Computed values

1. ScInN2 in P3m1, -2% biaxial strain in the (0001) plane: PBEsol unit cell dimension a 3.465 angstrom, length of lattice vector c 5.584 angstrom
2. GaAlS3 (010) surface in Cc, d_slab = 6.4 Å: r2SCAN calculated E_g (direct) 2.601 eV
3. WO3 in P-421m, N substituting for O (next to 1 W), 8.33% N: r2SCAN mean nearest-neighbor distance d_NN of the dopant site 1.915 angstrom, volume change per atom 0.960 %
4. TiGeSi2N4O2 in P1: r2SCAN (remark: doubtful) electron effective mass 2.04 m₀
5. SnSi4C5 in P3m1: PBEsol unit cell dimension a 3.177 angstrom, length of lattice vector c 13.07 angstrom
6. SnSi3 in R3m: HSE06 calculated E_g (direct) 0.907 eV
7. LaAgAl3 in I4mm: r2SCAN unit cell dimension a 4.357 angstrom, length of lattice vector c 11.11 angstrom
8. PbSn4Se5 (100) surface in I4/mmm, d_slab = 6.5 Å: LDA E_vac − E_F 4.56 eV
9. Zn2PBr in P3m1, isolated sheet, 2-layer stack: PBE+D3(BJ) (remark: doubtful) ionisation energy 3.99 eV
10. CdZnS2 in R3m, (11-20) surface, 7.9 Å film: Stillinger-Weber (force field) specific surface energy 1.01 J m-2
11. RbHgF3 in Pm-3m: RPBE volume 20.2 Å³/atom; vs lab value: volume 17.86 Å³/atom (diffraction)
12. TaWS4 in Cm: optB88-vdW density of states within about 0.2 eV of the Fermi energy 0.407 states/eV per atom
13. half-Heusler LiInSn in F-43m: PW91 density of states within about 0.4 eV of the Fermi energy 0.123 states/eV per atom
14. Cd3ZnS4 in Amm2: Stillinger-Weber (force field) volume 23.5 Å³/atom
15. AgCuS in Cmcm, Ni substituting for Cu, 1 in 8: PET-OMat-S+D3(BJ) (machine-learned potential) (remark: doubtful: it relaxed to a cell whose proportions differ from the given one's by over 8%) substitution energy 0.13 eV
16. B1 BaSe (110) surface, d_slab = 9.4 Å: HSE06@PBE calculated bandgap 2.83 eV; vs lab value: bulk BaSe (Fm-3m): band gap 3.7 eV